HfNb3Al2C2 (space group P3m1)
functional: r²SCAN
a-axis length: 3.132 angstrom
c-axis lattice parameter: 14.07 angstrom

GeSi2N4 (space group Pm), B replacing Si (site 1 of 4), 1/8 substitution
functional: PBEsol
a-axis length: 7.693 angstrom
cell length b: 2.939 angstrom
c-axis lattice parameter: 7.710 angstrom
⟨d⟩ from the doped site to its 4 NNs: 1.610 angstrom
relative change in volume per atom: -2.443 %

AuInAsCl (space group Pmn21)
functional: PBE
a-axis length: 4.260 angstrom
cell length b: 9.115 angstrom
c-axis lattice parameter: 5.059 angstrom
mass density: 7.137 g/cm3
mean distance to the closest neighbouring atom: 2.508 angstrom
closest atom–atom distance: 2.433 angstrom

InGaO3 (space group R3c)
functional: PBEsol
a-axis length: 5.267 angstrom
c-axis lattice parameter: 13.81 angstrom

Al2CS (space group R3m), P replacing C, 1/16 substitution
functional: PBE
a-axis length: 3.478 angstrom
c-axis lattice parameter: 18.25 angstrom
⟨d⟩ from the doped site to its 4 NNs: 2.338 angstrom
relative change in volume per atom: 1.298 %

TaPbS2 (space group P63/mmc)
functional: PBEsol
a-axis length: 3.323 angstrom
c-axis lattice parameter: 17.77 angstrom
lab value: a = 3.3 Å (hexagonal)

ordered GeS0.5Te0.5 (space group Pm), ε_biaxial = +0.8%, strain plane (001) in the ordered-cell basis
functional: PBE
a-axis length: 4.384 angstrom
cell length b: 4.039 angstrom
c-axis lattice parameter: 5.998 angstrom

PbV2O6 (space group C2/m)
functional: rev-vdW-DF2
a-axis length: 15.71 angstrom
cell length b: 3.670 angstrom
c-axis lattice parameter: 9.467 angstrom
mass density: 5.252 g/cm3
mean distance to the closest neighbouring atom: 1.806 angstrom
β angle of the conventional unit cell: 110.2 deg
lab value: PbV2O6 (Pnma): density = 5.88 g/cm³

monoclinic NiWO4
functional: PBEsol
a-axis length: 4.532 angstrom
cell length b: 5.625 angstrom
c-axis lattice parameter: 4.907 angstrom
mass density: 8.137 g/cm3
mean distance to the closest neighbouring atom: 1.885 angstrom
β angle of the conventional unit cell: 90.05 deg
lab value: a = 4.599, c = 4.907 Å (monoclinic wolframite, diffraction, on the paper's own axes)

WVSe2Te2 (space group P-6m2), Sb replacing Se, 1/8 substitution
functional: rVV10
a-axis length: 3.513 angstrom
c-axis lattice parameter: 13.44 angstrom
⟨d⟩ from the doped site to its 3 NNs: 2.797 angstrom
relative change in volume per atom: 0.570 %

NiAs-type PtBi
functional: LDA
a-axis length: 4.337 angstrom
c-axis lattice parameter: 5.465 angstrom
mass density: 15.08 g/cm3
mean distance to the closest neighbouring atom: 2.792 angstrom
closest atom–atom distance: 2.732 angstrom
lab value: a = 4.315, c = 5.49 Å (NiAs type)

SnGe4 (space group Cm), As substituting for Sn (site 2 of 2), 1 in 6
functional: PBEsol
a-axis length: 7.159 angstrom
cell length b: 4.129 angstrom
c-axis lattice parameter: 17.10 angstrom
⟨d⟩ from the doped site to its 4 NNs: 2.503 angstrom
relative change in volume per atom: -0.660 %

ZrO2 (space group Pnma), Hf substituting for Zr, 1 in 8
functional: PBE
a-axis length: 6.520 angstrom
cell length b: 4.035 angstrom
c-axis lattice parameter: 9.766 angstrom
⟨d⟩ from the doped site to its 5 NNs: 2.034 angstrom
relative change in volume per atom: -0.374 %

In2NCl (space group Pmn21)
functional: PBE+D3(BJ)
a-axis length: 3.621 angstrom
cell length b: 4.958 angstrom
c-axis lattice parameter: 10.70 angstrom
mass density: 4.827 g/cm3
mean distance to the closest neighbouring atom: 2.215 angstrom
average layer spacing d_avg: 4.958 angstrom

HfZrS2Te2 (space group Pm)
functional: PBE+D3(BJ)
a-axis length: 6.215 angstrom
cell length b: 3.741 angstrom
c-axis lattice parameter: 6.488 angstrom
mass density: 6.483 g/cm3
mean distance to the closest neighbouring atom: 2.648 angstrom
β angle of the conventional unit cell: 90.04 deg

ordered AlP0.5As0.5 (space group Pm), Te replacing As (site 2 of 3), 1/6 substitution
functional: PBE
a-axis length: 6.915 angstrom
cell length b: 3.993 angstrom
c-axis lattice parameter: 9.771 angstrom
⟨d⟩ from the doped site to its 4 NNs: 2.695 angstrom
relative change in volume per atom: 1.480 %